First-principles data

With DFT (PBEsol), we obtain for ordered Mg₀.₃₇₅Cd₀.₃₇₅Zn₀.₂₅O [P4mm] a bulk modulus of 152 GPa.
With DFT (PBEsol), we obtain for ordered MnCo₂Al₁.₅In₁.₅ [I4/mmm] a bulk modulus of 142 GPa.
With DFT (PBEsol), we obtain for AlCo₂NiPtSi [I2₁2₁2₁] a bulk modulus of 179 GPa.
With MACE-MPA-0+D3(BJ) (machine-learned potential), we obtain for ordered In₀.₇₅Ga₀.₂₅Te [R3m] a bulk modulus of 19 GPa.
With DFT (PBEsol), we obtain for CaPtZn₂ [P4/mmm] a bulk modulus of 83 GPa.
Calculations on BPSi₂ [I-42d] with DFT (PBEsol) yield a bulk modulus of 124 GPa.
Calculations on half-Heusler TiNiGe [F-43m] with r2SCAN meta-GGA yield a bulk modulus of 160 GPa.
With DFT (PBEsol), we obtain for CN₃Nb₂W₂ [Pmm2] a bulk modulus of 363 GPa.
With PET-OMat-S (machine-learned potential), we obtain for AuNiTe [F-43m] a bulk modulus of 97 GPa.
Calculations on AgAlMg₂S₄ [I-42m] with PET-OMAD-S+D3(BJ) (machine-learned potential) yield a bulk modulus of 67 GPa.
Calculations on ordered Sr₁.₅Ca₀.₅SnO₄ [Pm] with DFT (PBEsol) yield a bulk modulus of 115 GPa.
With DFT (PBEsol), we obtain for TiMoPtCu [Pmmm] a bulk modulus of 220 GPa.
With rVV10, we obtain for CdHgSb4S8 [C2/m] a bulk modulus of 33 GPa.
Calculations on AgCuZnGeTe4 [I-4] with PET-MAD-S 1.6 (machine-learned potential) yield a bulk modulus of 48 GPa.
With DFT (PBEsol), we obtain for ordered Zr₀.₅Ti₀.₅Si [P2₁/m] a bulk modulus of 152 GPa.
With DFT (PBEsol), we obtain for Zr3Mo3C4 [C2] a bulk modulus of 244 GPa.
With PET-MAD-S 1.6 (machine-learned potential), we obtain for ZnP2 [I4122] a bulk modulus of 58 GPa. Experiment gives ZnP2 (P41212) a bulk modulus of 63.6 GPa (single crystal, ultrasonic velocities).
Calculations on MgN₂Th [Pmmn] with PET-OMat-S+D3(BJ) (machine-learned potential) yield a bulk modulus of 97 GPa.
Calculations on IrO₄Ru [Cmmm] with DFT (PBEsol) yield a bulk modulus of 293 GPa.
With DFT (PBEsol), we obtain for LaPdRhY [Amm2] a bulk modulus of 89 GPa.
Calculations on Ca₃S₈SiSr₃ [R-3m] with SevenNet-0 (machine-learned potential) yield a bulk modulus of 53 GPa.
Calculations on ordered Ba₀.₅Sr₀.₅Ca₂P₂ [C2/m] with PBE0 yield a bulk modulus of 43 GPa.
With DFT (PBEsol), we obtain for HfLaOY₂ [P4/mmm] a bulk modulus of 80 GPa.
With SevenNet-0 (machine-learned potential), we obtain for ordered BaGa₀.₅Al₃.₅ [P-4m2] a bulk modulus of 44 GPa.